First-principles data

rev-vdW-DF2 predicts that MgZn<sub>2</sub>O<sub>3</sub> (P3m1) has a computed direct band gap of 1.234 eV. Measurements on MgZn2O3 (alloy, P63mc) find a band gap of 3.99 eV (film, optical transmission).
PBEsol+SOC gives an atomically thin sheet of TiGePTe<sub>2</sub> (remark: doubtful) a work function of 4.93 eV.
MACE-MPA-0 (machine-learned potential) predicts that SrAl<sub>2</sub>Si<sub>2</sub> (P-3m1) has a formation energy from the elements of -0.30 eV atom⁻¹.
PBE0@PBE predicts that Li2NbSbO6 (R3) has a computed band-gap energy of 5.42 eV.
r2SCAN gives Ge<sub>3</sub>SiO<sub>8</sub> (C2) ((001) plane strained biaxially by -1%) an electron effective mass of 0.49 m₀.
PBEsol gives δ-TiH<sub>2</sub> (uniaxial [111] strain of +1.2%) a frequency of the lowest Γ-point optical mode (negative values denote imaginary frequencies) of 1129 cm^-1.
PBE0@PBE predicts that MgAl<sub>2</sub>ZrO<sub>6</sub> (P4/mmm) has a computed direct band gap of 5.402 eV.
HSE06@PBE gives a sheet of WMoTe4 an E<sub>vac</sub> − E<sub>CBM</sub> of 3.20 eV.
PBE gives Sr<sub>2</sub>SiCO<sub>6</sub> (R32) ((0001) plane strained biaxially by +3%) a length of lattice vector a of 5.640 angstrom, a lattice parameter c of 17.54 angstrom, a ρ of 3.211 g/cc, an average nearest-neighbor distance ⟨d<sub>NN</sub>⟩ of 1.661 angstrom, a smallest first-neighbour distance of strontium of 2.525 angstrom and a longest Sr–neighbour distance in the first coordination sphere of 2.649 angstrom.
PBE gives Sn<sub>3</sub>SiS<sub>8</sub> (Immm) an average volume per atom of 22.8 Å^3/atom.
PET-MAD-S 1.6 (machine-learned potential) predicts that Pb2SnTiO6 (Fm-3m) (-0.75% biaxial strain in the (001) plane) has an average volume per atom of 12.7 Å^3/atom.
SevenNet-0+D3(BJ) (machine-learned potential) gives MgSnN2 (R3m) (+3% uniaxial strain along [0001], other dimensions held) (remark: without LO-TO splitting) a top zone-centre optical mode of 619 cm^-1.
PW91 gives SrCd<sub>2</sub>Si<sub>2</sub> (P-3m1) (at the lattice parameters of SrAl<sub>2</sub>Si<sub>2</sub>) a density of states N(E) averaged over approximately E<sub>F</sub> ± 0.2 eV of 0.606 states/eV per atom.
PET-OMAD-S (machine-learned potential) gives cubic Laves phase CaAl<sub>2</sub> a B<sub>0</sub> of 54 GPa. Measurements on CaAl2 (Fd-3m) find a bulk modulus of 47 GPa.
LDA predicts that FeNiB<sub>2</sub> (Amm2) ((001) plane strained biaxially by -1.5%) has a density of states N(E) averaged over approximately E<sub>F</sub> ± 0.2 eV of 0.498 states/eV per atom, a Fermi-surface average of v<sub>F</sub> of 2.693 10⁵ m/s, an electron spin polarization in an energy window around E<sub>F</sub> of -1.06 % and a maximum site-projected spin moment of 0.706 μ_B.
B3LYP predicts that K<sub>3</sub>Sb (Fm-3m) (pressurized to 2 GPa) has a computed band-gap energy of 2.80 eV. In the lab, K3Sb (α, P63/mmc) at ambient pressure shows a band gap of 1.1 eV.
PBE+SOC gives InAlPAs (P3m1) (remark: doubtful: it includes the strain energy of another functional's geometry) a formation energy from the elements of -0.36 eV atom⁻¹.
PBE+D3(BJ) predicts that Sb<sub>2</sub>AsPF (C2/m) ((001) plane strained biaxially by -2%) has a length of lattice vector a of 10.68 angstrom, a length of lattice vector b of 3.839 angstrom, a lattice parameter c of 11.39 angstrom, a ρ of 5.779 g/cc, an average nearest-neighbor distance ⟨d<sub>NN</sub>⟩ of 2.373 angstrom and a smallest first-neighbour distance of arsenic of 2.459 angstrom.
PBE+D3(BJ) predicts that Ga<sub>4</sub>O<sub>3</sub> (P2<sub>1</sub>/m) has a formation energy from the elements of -1.10 eV atom⁻¹.
PET-MAD-S 1.6 (machine-learned potential) gives full-Heusler TiAlRu<sub>2</sub> an isotropic shear modulus μ (Hill approximation) of 97.51 GPa, an isotropic Young's modulus in the Voigt–Reuss–Hill (VRH) scheme of 250.0 GPa, an elastic stiffness c11 of 329.1 GPa, an elastic stiffness c12 of 122.0 GPa, an elastic stiffness c44 of 93.65 GPa and a Voigt-Reuss-Hill Poisson ratio ν<sub>VRH</sub> of 0.282.
r²SCAN+D3(BJ) predicts that YCl (R-3m) has an average volume per atom of 28.0 Å^3/atom.
PET-OMat-S+D3(BJ) (machine-learned potential) gives NaFeN (P6<sub>3</sub>mc) ((10-10) plane strained biaxially by -0.5%) an E<sub>strained</sub> − E<sub>unstrained</sub> of 0.153 meV/atom and an average in-plane stress (σ<sub>xx</sub> + σ<sub>yy</sub>)/2 (tensile > 0) of -0.505 GPa.
MEAM (force field) predicts that Co<sub>4</sub>NiAl<sub>5</sub> (P4/m) ((001) plane strained biaxially by -3.6%, remaining dimensions unchanged) has an E<sub>strained</sub> − E<sub>unstrained</sub> of 39.72 meV/atom and an average in-plane stress (σ<sub>xx</sub> + σ<sub>yy</sub>)/2 (tensile > 0) of -16.70 GPa.
LAK gives GaB4P5 (Cm) a direction-averaged hole mass m<sub>h</sub> (harmonic mean) of 0.314 m₀.